First-principles data

1. InGaN2 (P3m1), -1% biaxial strain in the (0001) plane: HSE06@PBE calculated minimum direct energy gap 1.351 eV [measured: In0.5Ga0.5N (alloy, wurtzite, P63mc): band gap = 1.75 eV (film, 295 K, optical absorption)]
2. Si2GeO6 (C222, No. 21), +1% isotropic strain within the (001) plane: HSE06@PBE calculated minimum direct energy gap 6.709 eV
3. Hf2ZrTiO8 (P-4m2), +0.8% biaxial strain in the (001) plane: PBE0 calculated minimum direct energy gap 4.801 eV
4. ordered Ga0.25Sc0.75N (Pmm2, No. 25): hybrid DFT (HSE06) calculated minimum direct energy gap 2.333 eV
5. NiAs-type manganese(II) selenide: hybrid DFT (HSE06) calculated minimum direct energy gap 2.507 eV, maximum atom-resolved spin moment 4.401 μB [measured: MnSe (F-43m): band gap = 3.4 eV (film)]
6. Ga3V3N8 (P-6, No. 174), -2% isotropic strain within the (0001) plane: DFT-PBE calculated minimum direct energy gap 0.625 eV
7. ZrTiO4 (P21/m): SCAN calculated minimum direct energy gap 3.822 eV [measured: ZrTiO4 (alloy, Pbcn): band gap = 3.65 eV (diffuse reflectance at room temperature)]
8. thallous chloride (TlCl) (F-43m, No. 216): HSE06@PBE calculated minimum direct energy gap 4.199 eV [measured: TlCl (Pm-3m): smallest direct gap = 3.42 eV]
9. Al5P2As3 (I-4m2), -2% uniaxial strain along [100]: hybrid DFT (HSE06) calculated minimum direct energy gap 2.174 eV
10. double perovskite barium magnesium tungstate (Fm-3m, No. 225): optB88-vdW calculated minimum direct energy gap 2.841 eV
11. rock-salt SrSe (Fm-3m): HSE06@PBE calculated minimum direct energy gap 3.787 eV [measured: smallest direct gap = 4.47 eV (single crystal, optical spectra)]
12. Pb2SrZr3O9 (P4/mmm, No. 123), with the lattice vectors of Ba2SrZr3O9: DFT-PBE calculated minimum direct energy gap 2.666 eV